- Ba<sub>2</sub>Mg(BO<sub>3</sub>)<sub>2</sub> in No. 166: GW (G0W0 from r2SCAN) calculated smallest direct gap 7.67 eV, quasiparticle renormalization factor Z at the VBM 0.79, quasiparticle weight at the conduction band minimum 0.86, calculated energy gap including spin-orbit interaction 7.67 eV, calculated E<sub>g</sub>^dir (with SOC) 7.67 eV
- C16H12CdN10O6 in P-1: r2SCAN+rVV10 mean atomic volume 10.5 Å³ per atom [measured: volume = 11.40 Å³/atom (293 K, diffraction)]
- intermetallic V<sub>3</sub>W<sub>4</sub>Mo<sub>4</sub> in No. 12: r2SCAN 3d orbital population per V atom (occupied states) 3.9, band center ε_3d − E<sub>F</sub> of occupied V states -1.70 eV, 5d orbital population per W atom (occupied states) 4.9, band center ε_5d − E<sub>F</sub> of occupied W states -2.74 eV, 4d orbital population per Mo atom (occupied states) 5.3, band center ε_4d − E<sub>F</sub> of occupied Mo states -2.66 eV
- CoMnB<sub>2</sub>O<sub>5</sub> in No. 2: r2SCAN+U magnetic moment 0.00 μ_B/atom